## Ag2InGaTe4 (Ama2)
LDA results
volume: 31 Å³/atom

## double perovskite Y2CoMnO6
PBE+U results
volume: 11 Å³/atom

## NaCl-type LiBr
LDA results
volume: 19 Å³/atom
experimental value: volume 20.81 Å³/atom (diffraction)

## MnSiN2 (Pna2_1)
CHGNet 0.3.0 (machine-learned potential) results
volume: 11 Å³/atom
experimental value: volume 10.83 Å³/atom (diffraction)

## Pb3ZrTi2O9 (Pmm2)
PET-MAD-S 1.6 (machine-learned potential) results
volume: 14 Å³/atom

## GdGa2AlO6 (R3), -0.75% uniaxial strain along [0001]
MACE-MPA-0 (machine-learned potential) results
volume: 11 Å³/atom

## Pd2Ni2GeSi3 (Pm)
LDA results
volume: 13 Å³/atom

## lonsdaleite-type Sn
PET-OMAD-S (machine-learned potential) results
volume: 35 Å³/atom
experimental value: Sn (I41/amd): volume 27.05 Å³/atom (diffraction)

## cubic LaAlO3 (Pm-3m)
PBEsol results
volume: 11 Å³/atom
experimental value: volume 11.08 Å³/atom (diffraction)

## MgCdTe2 (P3m1)
r2SCAN+D3(BJ) results
volume: 34 Å³/atom

## GaAlN2 (P3m1), +0.5% biaxial strain in the (0001) plane
BLYP results
volume: 12 Å³/atom

## beta-quartz SiO2, -1% biaxial strain in the (10-10) plane
LDA results
volume: 13 Å³/atom
experimental value: unstrained SiO2 (P6222): volume 13.23 Å³/atom (diffraction)

## Ni3Ag3Sn2 (Pm), -0.8% uniaxial strain along [100]
PBEsol results
volume: 15 Å³/atom

## WNb2 (P-3m1)
PET-OMAD-S (machine-learned potential) results
volume: 17 Å³/atom

## HfWSi4 (F222)
PET-MAD-S 1.6 (machine-learned potential) results
volume: 15 Å³/atom

## Ca6PAs3 (R-3m)
PET-MAD-S 1.6 (machine-learned potential) results
volume: 32 Å³/atom

## In3AsSb2 (P3m1)
r2SCAN+D3(BJ)-ATM results
volume: 33 Å³/atom

## TiWO5 (Pmc2_1), +1% biaxial strain in the (001) plane
PBE results
volume: 17 Å³/atom

## zinc-blende CdS (F-43m), -2% biaxial strain in the (001) plane
PBEsol results
volume: 24 Å³/atom
experimental value: unstrained CdS (F-43m): volume 24.81 Å³/atom (diffraction)

## SrZn2Sb2 (P-3m1), at 6 GPa
PBEsol results
volume: 24 Å³/atom
experimental value: SrZn2Sb2 (P-3m1) at ambient pressure: volume 27.06 Å³/atom (diffraction)

## Chevrel phase LuMo6S8
PET-OMat-S (machine-learned potential) results
volume: 18 Å³/atom

## spinel ZnIn2O4
PBEsol+D3 results
volume: 13 Å³/atom

## MgZn2O3 (P3m1)
SevenNet-l3i5 (machine-learned potential) results
volume: 12 Å³/atom

## wurtzite AlN (P6_3mc), +1.2% biaxial strain in the (0001) plane
r2SCAN results
volume: 11 Å³/atom
experimental value: unstrained AlN (P63mc): volume 10.43 Å³/atom (diffraction)